First-principles data

With DFT (r2SCAN), we obtain for Ca3La3Pb2 (R-3m) ((2+2) SL) an enthalpy of formation of -0.47 eV atom⁻¹.
With PW91, we obtain for an ultrathin sheet of platinum diselenide (PtSe2) a conduction band minimum below the vacuum level of 4.38 eV.
With DFT-PBE, we obtain for ZrPtSi2 (Pmn2_1) a calculated band gap of 0.00 eV.
Calculations on FeB-type zirconium monosilicide with DFT-PBEsol (remark: doubtful: the average over energy may be far from the value at the Fermi level itself, and can even change the other way) yield a density of states within about 0.4 eV of the Fermi energy of 0.311 states/eV per atom.
With B3LYP, we obtain for BaCaNCl (R3m) a calculated band gap of 3.17 eV.
Calculations on ordered MgTe0.5Se0.5 (P4/mmm) ((1+1) SL) with PBE+D2 yield a mean atomic volume of 23.5 Å³ per atom.
With BLYP, we obtain for KNaTaNbO6 (R3) (2 + 2 superlattice) (remark: doubtful) an enthalpy of formation of -2.80 eV atom⁻¹.
In the lab, SrTiO3 (Pm-3m) shows a volume of 11.85 Å³/atom (diffraction). Calculations on cubic SrTiO3 (Pm-3m) with DFT (r2SCAN) yield a mean atomic volume of 12.0 Å³ per atom.
With hybrid DFT (HSE06), we obtain for an ultrathin sheet of molybdenum disulfide (MoS2) a calculated direct band gap of 2.287 eV.
With rev-vdW-DF2, we obtain for an ultrathin sheet of GeBiSbSe4 (180°-twisted bilayer, Se-on-Se stacking) (remark: doubtful) a workfunction of 4.81 eV.
Calculations on an ultrathin sheet of Bi2Se2Te (bilayer, 0° twist, Se atop Te) with HSE06@PBE yield a calculated band gap of 1.29 eV.
With DFT-PBEsol, we obtain for ordered PdSi0.25Ge0.75 (Pm) a calculated band gap of 0.00 eV.
With DFT-PBE, we obtain for HfSnO4 (P2_1/c) a mean separation ⟨d⟩ between tin and its 6 closest neighbors of 2.092 Å.
Calculations on RbLaHfZrO6 (Cm) ((1+1) SL) with SevenNet-0 (machine-learned potential) yield an enthalpy of formation of -3.23 eV atom⁻¹.
With DFT-PBE, we obtain for ordered In0.5Al0.25Ga0.25P0.5As0.5 (Pm) ((3+3) SL) a hole effective mass (harmonic mean over directions) of 0.095 m_e.
Calculations on Cd2MnNiO4 (P3m1) ((1+1) SL) with optB88-vdW (remark: not the ground state) yield a magnetic moment of 0.84 μB/atom.
Calculations on an ultrathin sheet of tantalum disulfide (TaS2) (bilayer, 0° twist, S atop Ta) with rev-vdW-DF2 yield a workfunction of 5.29 eV.
Experimentally, WS2 (P63/mmc) has a band gap of 1.35 eV (2H, bulk). With hybrid DFT (HSE06), we obtain for tungsten disulfide (WS2) (P6_3/mmc) a calculated band gap of 1.41 eV.
With DFT-PBEsol, we obtain for ordered Sc0.5Al0.25Ga0.25N (Cm) ((1+1) SL) a mean atomic volume of 10.1 Å³ per atom.
Calculations on Ge4S2TeSe (Pm) (1 + 1 superlattice) with rVV10 yield a mean atomic volume of 25.1 Å³ per atom.
Calculations on CuZnO2 (P3m1) with DFT-PBE (remark: doubtful) yield a density of states within about 0.4 eV of the Fermi energy of 0.707 states/eV per atom.
Calculations on ordered InP0.5As0.5 (P-4m2) with DFT (r2SCAN) yield an elastic stiffness constant C33 of 90.13 GPa, an elastic stiffness constant C44 of 41.73 GPa, a Hill-averaged Poisson ratio of 0.285, a H_V (empirical estimate) of 4.756 GPa, a polycrystalline longitudinal sound velocity of 4.517 km s⁻¹ and a transverse acoustic velocity v_T in polycrystalline form of 2.475 km s⁻¹.
With TPSS, we obtain for BaSrZrSnO6 (Pmm2) ((2+2) SL) a hole effective mass (harmonic mean over directions) of 1.191 m_e.
With DFT-PBEsol, we obtain for RuCo4 (C2/m) an enthalpy of formation of 0.12 eV atom⁻¹.